MACE-MPA-0 (machine-learned potential) predicts that CsLaCdCl6 in P312, no. 149 has a bulk elastic modulus of 9 GPa.
GGA-PBEsol predicts that La4AuAg2Ga in R-3m, no. 166 has a D(E) averaged from about 0.2 eV below to about 0.2 eV above EF of 0.936 states/eV per atom.
HSE predicts that TiIrCoCu in F-43m, no. 216 has a D(E) averaged from about 0.2 eV below to about 0.2 eV above EF of 0.622 states/eV per atom and a highest spin magnetic moment among all atomic sites of 1.724 μB.
GGA-PBEsol gives Zr4CrAlN2 in P-6m2 (remark: doubtful) a computed band gap Eg of 0.00 eV.
PET-OMAD-S+D3(BJ) (machine-learned potential) predicts that double perovskite Ba2MgWO6 in Fm-3m has a cell volume per atom of 12.9 Å³ per atom. In experiments on it, the volume is 13.35 Å³/atom (diffraction).
PET-OMat-S (machine-learned potential) gives MgNbFeAl in F-43m (on the lattice of MgNbRuAl) a bulk elastic modulus of 108 GPa.
HSE gives Co7NiGe4 in C2/m, no. 12 (remark: doubtful: the cell isn't fully relaxed) a D(E) averaged from about 0.4 eV below to about 0.4 eV above EF of 0.253 states/eV per atom, a spin polarization near the Fermi level of -4.72 % and a highest spin magnetic moment among all atomic sites of 1.951 μB.
HSE predicts that ordered PbZnS0.5Te1.5 in R3m, no. 160 has a computed smallest direct gap of 1.499 eV.
GGA-PBEsol predicts that Pt in R-3m has a bulk elastic modulus of 285 GPa. As measured, Pt (phase not stated) has a bulk modulus of 277 GPa (300 K, isothermal, from equation-of-state fit).
GGA-PBEsol predicts that CoN in F-43m (remark: doubtful: two programs disagree under PBEsol) has a n at 589 nm of 2.394 and an extinction coefficient at 193 nm of 1.631.
PET-MAD-S 1.6 (machine-learned potential) predicts that La3RuGa in Fmmm, no. 69 has a formation energy from the elements of -0.44 eV atom⁻¹.
SevenNet-l3i5 (machine-learned potential) gives Ru6Pt6CuNi3 in Fmm2, no. 42 a lowest optical phonon frequency at Γ (imaginary shown as negative) of 70.22 cm^-1.
GGA-PBEsol gives a freestanding sheet of ordered Sn0.5Ge0.5SSe an electron affinity of 5.62 eV.
r2SCAN-L predicts that ZrSn2O6 in P-31m, no. 162 has an effective mass of electrons of 0.40 m₀.
r²SCAN predicts that Zr2TiSi2 in P4/mbm, no. 127 has an a-axis length of 6.868 Å, a c of 3.752 Å, a mass density of 5.377 g cm⁻³ and a mean nearest-neighbour distance of 2.599 Å.
GGA-PBEsol gives Al7P4Sb3 in R3m a formation energy from the elements of -0.29 eV atom⁻¹.
HSE predicts that Fe4N3 in I4/mmm, no. 139 (spins alternating (100) planes) has a magnetization M of 0.00 μB per atom.
sX-LDA predicts that ordered In0.25Al0.75As in Fmm2, no. 42 (remark: doubtful: it includes the strain energy of another functional's geometry) has a ΔE vs. Pmm2 order of -4.997 meV per atom.
HSE gives InSnCrCl6 in P3, no. 143 (+4.5% shear strain between [1-100] and [11-20]) (remark: doubtful) an effective mass of electrons of 1.47 m₀.
r2SCAN+SOC predicts that IrTl2BiO8 in Cmmm, no. 65 has a D(E) averaged from about 0.4 eV below to about 0.4 eV above EF of 0.140 states/eV per atom, a highest spin magnetic moment among all atomic sites of 0.968 μB and a largest orbital moment magnitude on any atom of 0.009 μB.
GGA-PBEsol gives CsRbK2Ca4Bi4 in I4mm a formation energy from the elements of -0.73 eV atom⁻¹.
GGA-PBEsol gives In6O in R-3m a cell volume per atom of 30.4 Å³ per atom.
r²SCAN gives Fe4Pt in I4/m, no. 87 (spins parallel) a magnetization M of 2.40 μB per atom.
GGA-PBEsol predicts that ZnIn2SnO6 in R3, no. 146 has a cell volume per atom of 12.1 Å³ per atom.
r²SCAN predicts that HfNb2WO10 in P4 (at 10 GPa) (remark: doubtful) has a harmonic average of the effective mass of holes over crystal directions of 0.579 m₀.
LDA predicts that C5FeS5 in C2/c, no. 15 has a formation energy from the elements of 0.75 eV atom⁻¹.
HISS gives NbMnAl in P6_3/mmc, no. 194 (spins alternating (11-20) planes) a D(E) averaged from about 0.4 eV below to about 0.4 eV above EF of 0.450 states/eV per atom, a highest spin magnetic moment among all atomic sites of 4.139 μB and an energy difference ΔE with respect to the ferromagnetically initialised state of 247.0 meV per Mn atom.
GGA-PBEsol predicts that NaAs3O4Br2 in Amm2, no. 38 has a cell volume per atom of 15.6 Å³ per atom.
rigid-ion Morse (force field) predicts that Ni2CrAl3O8 in R-3m has a cell volume per atom of 9.6 Å³ per atom.
r2SCAN-L predicts that Ru2Pt2Ni5 in C2/m, no. 12 has a magnetization M of 0.31 μB per atom.
GGA-PBEsol predicts that CsCl-type FeAl has a magnetization M of 0.34 μB per atom.
r²SCAN predicts that Ru3Co in Imm2, no. 44 has a cell volume per atom of 12.9 Å³ per atom.